{"formula": "Li8InGa7Te16", "sg": "P1", "xc": "r2SCAN+rVV10", "volumetric mass density [g/cm^3]": 4.67, "E_hull (compound itself excluded from the hull) [meV/atom]": 6, "cohesive energy per atom [eV/atom]": 3.12}
{"formula": "Mg2AsI6Br", "sg": "P-3, trigonal", "xc": "r2SCAN with independent particles and HSE06's gap, at long wavelengths", "Δn(ω→0) in the IPA": 0.130, "n(0) (IPA)": 1.93}
{"formula": "Rb3MgTiBr9", "sg": "P63", "xc": "DFT-r2SCAN", "magnetic moment [μ_B/atom]": 0.00}
{"formula": "thulium copper oxide (TmCuO3)", "sg": "Pnma, orthorhombic", "xc": "r2SCAN+U+rVV10", "remark": "4f moments left out", "maximum local magnetic moment [μB]": 0.86, "net magnetization [T]": 0.00}
{"formula": "Rh2B", "sg": "Pbcn", "case": "spin-orbit: if heavy", "xc": "linear response in r2SCAN", "λ": 0.42}
{"formula": "MnRuSn", "sg": "Cmcm", "case": "(021) surface", "xc": "DFT-r2SCAN", "specific surface energy [J m⁻²]": 1.39}
{"formula": "GeSb4SiO7(BO3)2", "sg": "P1, triclinic", "xc": "HSE06, of the electrons alone, at long wavelengths", "refractive index anisotropy (Δn)": 0.135, "RI": 1.542}
{"formula": "alpha-silver metavanadate", "sg": "C2/c, monoclinic", "xc": "r2SCAN+rVV10", "magnetic moment [μ_B/atom]": 0.00}
{"formula": "rubidium mercury cadmium telluride (Rb2Hg2Cd4Te7)", "sg": "P42nm, tetragonal", "xc": "DFT-HSE06", "magnetic moment [μ_B/atom]": 0.00}
{"formula": "yttrium iridium oxide (Y2IrO6)", "sg": "P21/c, monoclinic", "xc": "Boltzmann equation in r2SCAN", "remark": "without scattering by spins", "r2SCAN Boltzmann-transport lattice thermal conductivity anisotropy (highest/lowest direction) at room temperature": 2.04, "κ_lat along the lowest-conductivity axis (T = 300 K, BTE, r²SCAN) [W/(m K)]": 2.34, "directionally averaged lattice thermal conductivity κL at room temperature from the r2SCAN phonon BTE [W/(m K)]": 3.71, "mean phonon thermal conductivity κph at room temperature and 50 nm grain size calculated with the r2SCAN functional [W/(m K)]": 2.2}
{"formula": "c-indium oxide", "experiment": "In2O3 (phase not stated): Young's modulus = 160.03 GPa (film, 298 K, crystallised by plasma bombardment at -800 V bias, on glass, 30 nm indentation depth, nanoindentation)", "xc": "r2SCAN+rVV10", "modulus of rigidity [GPa]": 64, "modulus of elasticity in tension [GPa]": 172}
{"formula": "Ba5Tl3 intermetallic", "sg": "P63/mcm, hexagonal", "xc": "DFT-PBEsol", "volume per atom [A^3/atom]": 42.0}
{"formula": "4H-silicon carbide", "sg": "P63mc, hexagonal", "experiment": "electronic permittivity = 6.78 (4H, along c)", "xc": "DFT-r2SCAN", "high-frequency dielectric constant ε∞": 6.62, "wavenumber of the lowest optical phonon at the Γ point [cm-1]": 200, "top of the phonon spectrum at Γ with the LO–TO correction applied [cm-1]": 978, "average frequency ω_avg of the polar lattice vibrations [cm-1]": 795}
{"formula": "lithium magnesium indium antimonide (LiMg2InSb4)", "sg": "Pc, monoclinic", "xc": "DFT-r2SCAN", "magnetic moment [μ_B/atom]": 0.00}
{"formula": "potassium bismuth tantalum oxide (K8Bi3Ta5O24)", "sg": "R3m, rhombohedral", "xc": "DFT-HSE06", "calculated VBM–CBM gap [eV]": 2.28}
{"formula": "AlBPN", "sg": "R3m, rhombohedral", "xc": "DFT-HSE06", "calculated direct gap Eg^dir [eV]": 2.57}
{"formula": "CaGa2O4 (calcium gallate)", "sg": "R-3m, rhombohedral", "experiment": "CaGa2O4 (P21/c): volume = 13.29 Å³/atom (diffraction)", "xc": "DFT-HSE06", "volume per atom [A^3/atom]": 12.2}
{"formula": "Pd2I3Br", "sg": "P-1, triclinic", "xc": "an optimally tuned hybrid (PBE-based, with a spin-orbit correction)", "calculated direct–fundamental bandgap difference (optimally tuned hybrid functional) [eV]": 0.04}
{"formula": "Sr2CaTi3Pd6Sb6", "sg": "P3m1", "case": "(10-14) surface", "xc": "DFT-r2SCAN", "specific surface energy [J m⁻²]": 0.91}
{"formula": "sodium yttrium copper oxide (NaYCu2O4)", "sg": "I4/mmm, tetragonal", "xc": "r2SCAN+U", "maximum local magnetic moment [μB]": 0.55, "net magnetization [T]": 0.00, "FM stabilisation energy against the most favourable competing order [meV per magnetic atom]": -150}
{"formula": "potassium niobium oxide (KNbO2)", "sg": "P63/mmc, hexagonal", "xc": "DFT-r2SCAN", "enthalpy of formation [eV/atom]": -2.33}
{"formula": "α-krypton difluoride", "xc": "DFT-HSE06", "calculated direct gap Eg^dir [eV]": 5.10}
{"formula": "iron gold oxide (FeAuO2)", "sg": "R-3m, rhombohedral", "case": "temperature: 300", "xc": "Boltzmann equation in PET-OMat, on a structure that the potential relaxed and DFT didn't", "remark": "without scattering by spins", "κph,b (300 K, MLIP + BTE) [W/(m K)]": 16.83, "lattice contribution to the c-axis thermal conductivity at room temperature from Boltzmann transport theory with a machine learning potential (MLP) [W/(m K)]": 34.46}
{"formula": "ytterbium tungsten carbide (YbW4C4)", "sg": "I4/m, tetragonal", "xc": "DFT-r2SCAN", "magnetic moment [μ_B/atom]": 0.00}
{"formula": "FeCu3Al6", "sg": "P-3m1", "xc": "DFT-r2SCAN", "maximum local magnetic moment [μB]": 1.34, "net magnetization [T]": 0.08, "absolute DOS spin polarization at EF [%]": 15, "FM stabilisation energy against the most favourable competing order [meV per magnetic atom]": 9}
{"formula": "cubic perovskite BaSiO3", "sg": "Pm-3m", "xc": "r2SCAN0", "magnetic moment [μ_B/atom]": 0.00}
{"formula": "NaBa4Be2Zr2B6O18ICl2", "sg": "P42nm", "xc": "DFT-PBEsol", "modulus of rigidity [GPa]": 25, "modulus of elasticity in tension [GPa]": 66}
{"formula": "CdIn2GeN4", "sg": "Pmn21, orthorhombic", "xc": "DFT-r2SCAN", "enthalpy of formation [eV/atom]": -0.11}
{"formula": "Mg8Cu8GaSn7 intermetallic", "sg": "F-43m, cubic", "xc": "DFT-r2SCAN", "B0 [GPa]": 73}
{"formula": "potassium strontium phosphide (KSrP)", "sg": "P4/nmm, tetragonal", "case": "(101)-oriented surface", "xc": "r2SCAN+rVV10", "specific surface energy [J m⁻²]": 0.44}
{"formula": "magnesium beryllium silicide (MgBeSi)", "sg": "P63/mmc, hexagonal", "xc": "DFT-r2SCAN", "magnetic moment [μ_B/atom]": 0.00}
{"formula": "lead copper oxide (PbCu2O2)", "sg": "C2/c, monoclinic", "case": "temperature: 300", "xc": "Boltzmann equation in PET-OMAD, on a structure that the potential relaxed and DFT didn't", "mean lattice thermal conductivity κL at room temperature (BTE, machine learning potential) [W/(m K)]": 1.48, "κL along the highest-κL direction (BTE, MLIP, 300 K) [W/(m K)]": 1.81, "MLIP-BTE phonon thermal conductivity at room temperature, minimised over all directions [W/(m K)]": 1.26, "anisotropy factor κ_lat(max)/κ_lat(min) at room temperature from the BTE with MLIP force constants": 1.44, "directionally averaged lattice thermal conductivity κL of the isotopically pure crystal at room temperature from the phonon BTE with an ML potential [W/(m K)]": 1.49, "mean frequency-normalised phonon linewidth at room temperature from MLIP-based Boltzmann transport [%]": 4.05}